Compound & Space group & System & Method & Remark & Result & observed \\
\hline
CrB-type SrSi & Cmcm & (100) surface, 9.6 Å film & PBE+D3 & doubtful: it includes the strain energy of another functional's geometry & surface energy 1.0 J/m2 & - \\
Al3 As3 Ga1 P1(11-20) surface & R3m, #160 & 4.0-Å-thick slab & PBE & - & surface energy 0.6 J/m2 & - \\
yttrium scandium aluminum nitride YSc4AlN6 & Cm, #8 & - & PBE & - & transverse speed of sound in a polycrystal 5.268 km/s; elastic Debye temperature 765.5 K & - \\
alpha-NaAlO2 & - & neutral aluminum vacancy, (0001) biaxial strain ε = +1.2% (indexed on the ordered crystal's axes), 28 atoms per cell & PBEsol & - & net spin moment of the cell 3 μB; largest spin moment on one atom 0.413 μB & - \\
Co-Pt-Ni compound CoPtNi & - & film, in (001) orientation,, thickness ≈ 13 Å, indexed as {0001} in the underlying hexagonal cell, Au substituted for the outermost Pt & PW91 & - & density of states within about 0.2 eV of the Fermi level 1.294 states/eV per atom; spin polarisation near the Fermi level -72.20 %; largest spin moment on one atom 1.873 μB & - \\
yttrium scandium nitride YSc2N3 & - & film, in (110) orientation,, t_film ≈ 9 Å, surface ∥ parent {100}_cubic, outermost Y → Ga & PBE & - & electron affinity 4.0 eV & - \\
Mo1 S1 Te1 & P3m1, #156 & - & PBE+D3(BJ) & - & volume 20 Å³/atom & - \\
Bi1 Ge1 Sb1 Te4 & C2/m, #12 & - & PBEsol & - & volume 30 Å³/atom & - \\
InSb-I & - & - & r2SCAN & doubtful: it includes the strain energy of another functional's geometry & formation energy -0.2 eV/atom & formation enthalpy = -30.5 kJ/mol \\
rock-salt PbTe(110) surface & Fm-3m, #225 & 4.6-Å-thick slab & revPBE & - & electron affinity 3.5 eV & PbTe (cubic, Fm-3m): electron affinity = 4.6 eV (298 K) \\
Au-Ag-Sn compound Au2AgSn & P-6m2, #187 & (11-20) face, 4.2-Å-thick slab & PBEsol & - & mean distance to the nearest neighbour 2.710 Å; distance between the film's outermost nuclei 2.232 Å; shortest distance between two atoms 2.692 Å & - \\
tantalum tungsten nitride Ta3W3N4 & P4mm, #99 & nitrogen-site oxygen (site 4 of 4), x_O = 25% & PBEsol & - & density of states within about 0.4 eV of the Fermi level 0.323 states/eV per atom & - \\
scandium indium oxide ScInO3 & R32, #155 & - & SevenNet-l3i5 (machine-learned potential) & - & formation energy -2.5 eV/atom & - \\
copper nickel zinc sulfide CuNiZn2S8 & P-1, #2 & - & PET-OMat-S (machine-learned potential) & - & formation energy -0.3 eV/atom & - \\
lanthanum silver oxide LaAgO2 & R-3m, #166 & - & PBEsol & - & volume 19 Å³/atom & - \\
face-centered cubic Ag & - & substitutional palladium impurity, x_Pd = 3.7% & r²SCAN+SOC & doubtful & density of states within about 0.4 eV of the Fermi level 0.324 states/eV per atom & - \\